{"formula": "B2 NiAl", "sg": "Pm-3m", "case": "+1% uniaxial strain along [110]", "xc": "PET-MAD-S 1.6 (machine-learned potential)", "mean atomic volume [Å³ per atom]": 11.8, "observed": "unstrained NiAl (Pm-3m): volume 11.96 Å³/atom (diffraction)"}
{"formula": "Au2 Mg1 Mn1 N2 Ni4", "sg": "I4/mmm", "xc": "OFR2", "remark": "not the ground state", "formation enthalpy [eV atom⁻¹]": -0.30}
{"formula": "Ba1 O8 Si2 Sr2 Zn1", "sg": "P-3m1", "case": "-2.25% equibiaxial strain in (11-20)", "xc": "rigid-ion Morse (force field)", "mean atomic volume [Å³ per atom]": 13.1}
{"formula": "InBiV2O8", "sg": "I-4m2", "xc": "HSE06", "remark": "doubtful: the cell and its end members may not have kept one structure", "enthalpy of mixing ΔH_mix from the I41/amd end members BiVO4 and InVO4 [meV per atom]": 30.10}